## alpha-HfNBr, under an applied pressure of 2 GPa
PBE0@PBE results
computed smallest direct gap: 3.977 eV

## trigonal In2BNAs2 in #156, under an applied pressure of 4.5 GPa
r²SCAN+rVV10 results
volume: 19.3 Å³ per atom

## monoclinic WPb2O5 in #12
PBEsol results
remark: without LO-TO splitting
highest zone-center phonon frequency: 929 cm⁻¹
measured: highest zone-centre phonon = 923 cm⁻¹ (powder, Raman and infrared spectroscopy)

## trigonal In2B4N5As in #156
PBE+D3(BJ) results
formation energy: -0.24 eV per atom

## monoclinic WNbS4 in #8
GFN1-xTB (tight binding) results
bulk modulus: 57 GPa

## rhombohedral NiO in #166, (0001)-plane biaxial strain: +2%
PBEsol results
net magnetic moment: 0.00 μB per atom

## tetragonal BiIn in #129
PBE results
remark: doubtful: the k-mesh, or the interpolation on it, may be too coarse
mean Fermi velocity: 6.189 10⁵ m/s

## TiVO4 in Cmmm, +1.6% biaxial strain in the (100) plane, other dimensions held
PBEsol results
mean distance to the nearest neighbour: 1.936 Å
shortest distance from O to its first shell of neighbours: 1.933 Å
longest distance from O to its first shell of neighbours: 2.036 Å

## ZrTiSe4, free-standing 2D crystal, at the lattice parameters of HfZrSe4
HSE06 results
remark: doubtful: the step to a band edge, which was taken from another method's bands, may not hold here
computed smallest direct gap: 0.795 eV

## tetragonal Nb4N5 in #87
PBEsol results
density of states within about 0.2 eV of the Fermi level: 0.206 states/eV per atom

## orthorhombic MnFeNaO4 in #74, -1.5% uniaxial strain parallel to [001]
PBEsol results
net magnetic moment: 0.27 μB per atom

## MoCrO5S in Pm, -1.5% biaxial strain in the (001) plane, other dimensions held
HSEsol results
computed band gap: 2.11 eV

## trigonal AlGaN2 in #156, P3m1 ordering, 38% unlike pairs
PBE results
volume: 11.2 Å³ per atom

## orthorhombic Pt2GeSi in #31, strained +2.4% in shear between [001] and [100]
PBEsol results
computed band gap: 0.00 eV

## monoclinic SnPSe3 in #14, -3% uniaxial strain parallel to [100]
PBE results
computed band gap: 1.28 eV
measured: unstrained SnPSe3 (P21/c): band gap = 1.73 eV (single crystal)

## hexagonal PbScAsI2 in #187
optB88-vdW results
formation energy: -0.71 eV per atom

## Pb2FeSnO6 in P4/mmm
MACE-MPA-0 (machine-learned potential) results
volume: 13.4 Å³ per atom

## CaAg4PSb in R3m, on the lattice of SrAg4PSb
PBE results
density of states within about 0.2 eV of the Fermi level: 0.156 states/eV per atom

## ZnSnSSe, free-standing 2D crystal, +1% in-plane uniaxial strain perpendicular to the shortest lattice vector
PBEsol results
remark: doubtful
ionization potential: 4.94 eV

## NbZr2SiO8 in I-4
PBEsol results
volume: 10.5 Å³ per atom

## TaAsCl, free-standing 2D crystal, uniaxially strained by +3.2% along a shortest lattice vector, transverse dimensions unchanged
PBEsol results
remark: doubtful
energy relative to the unstrained cell: 2.678 meV/atom

## cubic LuCs3Br6 in #225
PET-OMAD-S (machine-learned potential) results
volume: 43.6 Å³ per atom

## TiNiSi-type NiMnGe
PBE results
volume: 13.0 Å³ per atom

## orthorhombic PbSrGeO4 in #19, (010) biaxial strain, ε∥ = +2.25%, ε⊥ = 0
PET-MAD-S 1.6 (machine-learned potential) results
energy relative to the unstrained cell: 7.725 meV/atom
mean in-plane stress, positive in tension: 3.305 GPa

## CdZnSn2O6 in R3
SevenNet-0 (machine-learned potential) results
lowest optical phonon at the zone centre (negative if imaginary): 98.36 cm⁻¹

## rhombohedral In4P3As in #166
WC results
computed band gap: 0.00 eV

## cubic MnHf in #221
MACE-MPA-0 (machine-learned potential) results
longitudinal speed of sound in a polycrystal: 4.348 km/s
transverse speed of sound in a polycrystal: 2.515 km/s
elastic Debye temperature: 330.1 K

## orthorhombic TaSiC2 in #25
PBEsol results
volume: 11.4 Å³ per atom

## rhombohedral PbBeAs2 in #160
PBEsol+D3(BJ) results
remark: doubtful: it includes the strain energy of another functional's geometry
formation energy: 0.15 eV per atom

## rhombohedral Al4RhCo in #166
PET-OMat-S (machine-learned potential) results
bulk modulus: 117 GPa

## monoclinic ScSbSTe2 in #8
PBEsol results
formation energy: -0.76 eV per atom

## CaCu5-type Cu5Sr in #191, (0001)-plane biaxial strain: -3%
PBEsol results
strain normal to the (0001) plane: 3.058 %